DFT results

Within r2SCAN+D4, Ba2H3Br (P-3m1) (+4.5% shear strain between [11-20] and [1-100]) is found to have a static εr of 10.3.
Within DFT-PBEsol, SrZrO2Se (P4mm) is found to have a static εr of 15.5.
SrGaInS4 (P4/nbm) was studied in DFT-r2SCAN, where its static εr equals 11.0.
Within r2SCAN+D3(BJ)-ATM, strontium hafnate (SrHfO3) (C2/m) is found to have a static εr of 12.1. Experimentally, SrHfO3 (Pnma) has a static permittivity of 31 (ceramic, at 1 MHz).
Within DFT-r2SCAN, Mg2AgGaS4 (I-42m) is found to have a static εr of 7.3.
Within DFT-PBEsol, α-quartz germanium dioxide (-0.8% uniaxial strain along [1-100]) is found to have a static εr of 6.4. In experiments on unstrained GeO2 (phase not stated), the static permittivity is 7.44 (in the basal plane, 298 K, infrared).
thiogallate-type cadmium aluminum selenide (on the lattice of MgAl2Se4) was studied in DFT-r2SCAN, where its static εr equals 8.4.
Within r2SCAN+D3(BJ), tetragonal lanthanum oxyfluoride (P4/nmm) is found to have a static εr of 13.8.
ordered Cd0.5Hg0.25Zn0.25S (Pmm2) was studied in DFT-PBEsol (remark: doubtful), where its static εr equals 12.1.
Within DFT-PBEsol, YSc2AlO6 (R3) is found to have a static εr of 16.4.
AlGa2P2Sb (Cm) (+2% biaxial strain in the (100) plane, other dimensions held) was studied in DFT-PBEsol (remark: doubtful), where its static εr equals 14.5.
Within DFT-PBEsol, La2Y2O4TeSe (Amm2) (+1% biaxial strain in the (001) plane) is found to have a static εr of 30.1.
Ga4CO4 (I-4) (+1.5% uniaxial strain along [110], other dimensions held) was studied in DFT-r2SCAN, where its static εr equals 7.8.
Be3MgSeTe3 (R3m) was studied in DFT-PBEsol, where its static εr equals 9.1.
Within DFT-PBEsol, TaSbO5 (P4/n) is found to have a static εr of 24.5.
Rb3ClI2 (Immm) was studied in r2SCAN+D3(BJ)-ATM, where its static εr equals 5.9.
Within DFT-r2SCAN, 3R β-CuCNS is found to have a static εr of 5.3.
RbK2LaBr6 (R3) (+1% biaxial strain in the (0001) plane, other dimensions held) was studied in DFT-PBEsol, where its static εr equals 5.9.
Within DFT-PBEsol, baddeleyite-type NbNO (P2_1/c) (+1.5% biaxial strain in the (010) plane, other dimensions held) is found to have a static εr of 32.1.
AlSb (F-43m) was studied in DFT-r2SCAN, where its static εr equals 11.5. When it is measured, the static permittivity is 12.04.
Within DFT-PBEsol, CsIF (I4/mmm) is found to have a static εr of 10.5.
potassium hexafluorotantalate (KTaF6) (R-3) was studied in DFT-PBEsol, where its static εr equals 3.7.
LaAsO3 (R3m) was studied in DFT-r2SCAN, where its static εr equals 8.2.
cesium peroxide (CsO) (Cmce) (+2.25% uniaxial strain along [010], other dimensions held) was studied in DFT-PBEsol, where its static εr equals 9.9.